We ran MS2 on CdMg₂Cu₂ (I4/mmm) (remark: doubtful) and found that its average DOS within approximately ±0.2 eV of the Fermi level is 0.322 states/eV per atom. When Cr₇Ge (Pm-3) is calculated with LDA, the average DOS within approximately ±0.2 eV of the Fermi level is 0.943 states/eV per atom. When SrAuSn (P4/nmm) is calculated with HISS, the average DOS within approximately ±0.2 eV of the Fermi level is 0.483 states/eV per atom. We ran HSE06 on InSn₂ (C2/m) (remark: doubtful: the k-mesh, or the interpolation on it, may be too coarse) and found that its average DOS within approximately ±0.2 eV of the Fermi level is 0.512 states/eV per atom and its mean Fermi speed is 10.51 10⁵ m/s. We ran r2SCAN on Ti₂As (I4/mmm) and found that its average DOS within approximately ±0.2 eV of the Fermi level is 0.642 states/eV per atom. When RhCu₅ (Cmmm) is calculated with HSE06, the average DOS within approximately ±0.2 eV of the Fermi level is 0.273 states/eV per atom, the arithmetic mean of the Voigt and Reuss shear moduli is 46.88 GPa, the isotropic Young's modulus in the Voigt–Reuss–Hill (VRH) scheme is 127.3 GPa, the Hill-averaged Poisson ratio is 0.357, the longitudinal acoustic velocity (polycrystalline average) is 4.720 km s⁻¹ and the transverse sound velocity vt of the polycrystalline aggregate is 2.224 km s⁻¹. When HfGa₂Al (I4/mmm) (in the TaGa₂Al lattice) is calculated with PBEsol, the average DOS within approximately ±0.2 eV of the Fermi level is 0.272 states/eV per atom, the mean Fermi speed is 7.214 10⁵ m/s, the direction-averaged Drude plasma frequency is 5.223 eV, the unscreened plasma energy in the basal plane is 5.297 eV, the c-axis Drude plasma frequency is 5.073 eV and the directionally averaged resistivity–mean free path product is 14.58 10⁻¹⁶ Ω m². When Nb2PtNi (I4/mmm) is calculated with PBEsol, the average DOS within approximately ±0.2 eV of the Fermi level is 0.732 states/eV per atom, the mean Fermi speed is 5.049 10⁵ m/s, the arithmetic mean of the Voigt and Reuss shear moduli is 87.89 GPa, the isotropic Young's modulus in the Voigt–Reuss–Hill (VRH) scheme is 234.0 GPa, the c11 is 277.3 GPa and the c12 is 227.5 GPa. When CaAl₂La (Fm-3m) is calculated with r²SCAN+D4, the average DOS within approximately ±0.2 eV of the Fermi level is 0.647 states/eV per atom and the mean Fermi speed is 5.112 10⁵ m/s. We ran LDA on Zr₂InAlC (P4/mmm) and found that its average DOS within approximately ±0.2 eV of the Fermi level is 0.623 states/eV per atom. We ran LDA on W₂IrPt (Cmmm) and found that its average DOS within approximately ±0.2 eV of the Fermi level is 0.602 states/eV per atom. We ran r2SCAN on BaZn₂Ni (R3m) and found that its average DOS within approximately ±0.2 eV of the Fermi level is 0.630 states/eV per atom, its mean Fermi speed is 4.677 10⁵ m/s, its direction-averaged Drude plasma frequency is 4.665 eV, its unscreened plasma energy in the basal plane is 5.262 eV, its c-axis Drude plasma frequency is 3.150 eV and its directionally averaged resistivity–mean free path product is 13.55 10⁻¹⁶ Ω m². When LaPdGe₂Si (I4mm) is calculated with TM, the average DOS within approximately ±0.2 eV of the Fermi level is 0.267 states/eV per atom. We ran PBEsol on LaZrCo₂Si₂ (P-3m1) (biaxially strained by -1% in the (0001) plane) and found that its average DOS within approximately ±0.2 eV of the Fermi level is 0.807 states/eV per atom, its elastic strain energy is 2.578 meV atom⁻¹ and its direction-averaged in-plane stress σip (positive for tension) is -2.278 GPa. When ordered Zr₀.₅Ti₀.₅Te₂ (C2/m) is calculated with mBEEF, the average DOS within approximately ±0.2 eV of the Fermi level is 0.321 states/eV per atom. When CaY₂SnC (P4/mmm) is calculated with rSCAN, the average DOS within approximately ±0.2 eV of the Fermi level is 0.102 states/eV per atom. We ran LDA on La₄Lu (R-3m) (P = 2 GPa) and found that its average DOS within approximately ±0.2 eV of the Fermi level is 1.719 states/eV per atom. We ran PBEsol on B2 ScCu (Pm-3m) and found that its average DOS within approximately ±0.2 eV of the Fermi level is 0.676 states/eV per atom, its mean Fermi speed is 4.880 10⁵ m/s, its arithmetic mean of the Voigt and Reuss shear moduli is 43.28 GPa, its isotropic Young's modulus in the Voigt–Reuss–Hill (VRH) scheme is 113.2 GPa, its c11 is 140.4 GPa and its c12 is 76.40 GPa. We ran r²SCAN+D3(BJ) on Zr2SiPTe2 (P-4m2) and found that its average DOS within approximately ±0.2 eV of the Fermi level is 0.228 states/eV per atom. When Y₂PtZn (Amm2) is calculated with LDA (VWN), the average DOS within approximately ±0.2 eV of the Fermi level is 0.816 states/eV per atom and the mean Fermi speed is 3.099 10⁵ m/s. When WPtRh (I4mm) is calculated with r²SCAN+rVV10, the average DOS within approximately ±0.2 eV of the Fermi level is 0.689 states/eV per atom, the mean Fermi speed is 5.403 10⁵ m/s, the direction-averaged Drude plasma frequency is 6.670 eV, the unscreened plasma energy in the basal plane is 7.757 eV, the directionally averaged resistivity–mean free path product is 7.065 10⁻¹⁶ Ω m² and the in-plane ρλ product is 5.375 10⁻¹⁶ Ω m². When L12 MnPt₃ (Pm-3m) is calculated with LDA+SOC, the average DOS within approximately ±0.2 eV of the Fermi level is 0.916 states/eV per atom, the max. atomic spin moment ms is 3.553 Bohr magnetons and the maximum absolute m_orb over all atomic sites is 0.022 Bohr magnetons. Measurements on it find an ordered moment of 3.6 μB (for Mn, 77 K, neutron diffraction with magnetization). We ran PBEsol on FeB-type manganese monoboride (biaxially strained by -1% in the (100) plane) and found that its average DOS within approximately ±0.2 eV of the Fermi level is 0.652 states/eV per atom, its spin polarisation near the Fermi level is 32.80 %, its max. atomic spin moment ms is 1.734 Bohr magnetons, its elastic strain energy is 2.958 meV atom⁻¹ and its direction-averaged in-plane stress σip (positive for tension) is -5.622 GPa. When WPt₂Cu (P4/mmm) (biaxially strained by +1.5% in the (100) plane) is calculated with TM, the average DOS within approximately ±0.2 eV of the Fermi level is 0.471 states/eV per atom, the mean Fermi speed is 5.537 10⁵ m/s, the elastic strain energy is 8.281 meV atom⁻¹ and the direction-averaged in-plane stress σip (positive for tension) is 6.929 GPa. When HfCoGe₂ (P4/nmm) (+4.5% biaxial strain in (110), no Poisson relaxation) is calculated with LDA, the average DOS within approximately ±0.2 eV of the Fermi level is 0.587 states/eV per atom. When rutile VO2 (P42/mnm) (on the lattice of CrO2) is calculated with vdW-DF-C09, the average DOS within approximately ±0.2 eV of the Fermi level is 0.538 states/eV per atom, the spin polarisation near the Fermi level is 96.99 % and the max. atomic spin moment ms is 1.008 Bohr magnetons. When La₃FeGe (P4mm) (in the La₃FeSn lattice) is calculated with r2SCAN, the average DOS within approximately ±0.2 eV of the Fermi level is 0.501 states/eV per atom. We ran r2SCAN on VAl (Cmcm) and found that its average DOS within approximately ±0.2 eV of the Fermi level is 0.568 states/eV per atom, its mean Fermi speed is 3.303 10⁵ m/s and its ΔE relative to Cmmm is 109.2 meV atom⁻¹. We ran optB88-vdW on Au₂Cu₂In (C2/m) and found that its average DOS within approximately ±0.2 eV of the Fermi level is 0.292 states/eV per atom. When B20 PtAl (biaxially strained by +1.6% in the (111) plane) is calculated with WC, the average DOS within approximately ±0.2 eV of the Fermi level is 0.217 states/eV per atom. When Hf5Al2 (C2/m) (at 6 GPa) is calculated with SCAN+rVV10, the average DOS within approximately ±0.2 eV of the Fermi level is 0.858 states/eV per atom. When NiCuTe (F-43m) is calculated with r2SCAN, the average DOS within approximately ±0.2 eV of the Fermi level is 0.512 states/eV per atom, the mean Fermi speed is 6.079 10⁵ m/s, the direction-averaged Drude plasma frequency is 5.650 eV and the directionally averaged resistivity–mean free path product is 9.816 10⁻¹⁶ Ω m².